WNbSe4 (space group Cm, #8); r²SCAN; theoretical energy band gap: 0.00 eV
wurtzite CdSe, (10-10) face, film thickness 18.6 Å; HSE06@PBE; theoretical energy band gap: 1.74 eV [experimental value: bulk CdSe (P63mc): band gap 1.74 eV (300 K)]
La4N2Se3 (space group Pnnm), (100) surface, 7.2 Å film; HSEsol; theoretical energy band gap: 2.15 eV
α-Ga2O3; HSE06@PBE; theoretical energy band gap: 4.41 eV [experimental value: band gap 5.1 eV (α, corundum)]
MgGeO3 (space group C2/m, #12), (100) face, film thickness 18.5 Å; GGA-PBEsol; theoretical energy band gap: 2.79 eV [experimental value: bulk MgGeO3 (Pbca): optical gap 5.68 eV (polycrystal, 295 K, diffuse reflectance)]
Ti2ThO6 (space group C2/m, #12), (010) face, film thickness 3.8 Å; r²SCAN; theoretical energy band gap: 3.81 eV
LuLaO3 (space group P21/m, #11); r²SCAN; theoretical energy band gap: 4.29 eV [experimental value: LuLaO3 (perovskite, Pnma): optical gap 5.6 eV]
GaInAsSb (space group P3m1, #156), (11-20) face, film thickness 8.7 Å; PBE+D4; theoretical energy band gap: 0.96 eV
BN, film with its surfaces parallel to the (110) planes, approximately 9 Å thick; MS2; theoretical energy band gap: 2.77 eV
Ge2SiN4 (space group P21/m, #11), (010) face, film thickness 4.5 Å; GGA-PBE; theoretical energy band gap: 0.56 eV
AlInN2 (space group P3m1, #156), (11-20) face, film thickness 8.3 Å; HSE06@PBE; theoretical energy band gap: 2.11 eV [experimental value: Al0.5In0.5N (alloy, wurtzite, P63mc): optical gap 2.56 eV (film, sputtered on sapphire, degenerate n-type 10^20-10^21 cm-3, Burstein-Moss shifted)]
SrCaHfZrO6 (space group I-4); PBE0@PBE; theoretical energy band gap: 6.52 eV
BiSnSbTe4 (space group R3m, #160), 2D sheet, 1-layer; LDA; theoretical energy band gap: 0.59 eV
R8 Si, (11-20) face, H-terminated 11.7 Å slab; HSE; theoretical energy band gap: 1.16 eV [experimental value: bulk Si (diamond cubic, Fd-3m): band gap 1.12 eV (300 K, absorptance spectroscopy with Tauc analysis)]
SnMgN2 (space group R3m, #160); PBE+rVV10L; theoretical energy band gap: 0.00 eV [experimental value: SnMgN2 (alloy, Fm-3m): band gap 2.3 eV]
CaSrPCl (space group P4/mmm, #123), (110) face, film thickness 12.1 Å; GGA-PBE; theoretical energy band gap: 0.78 eV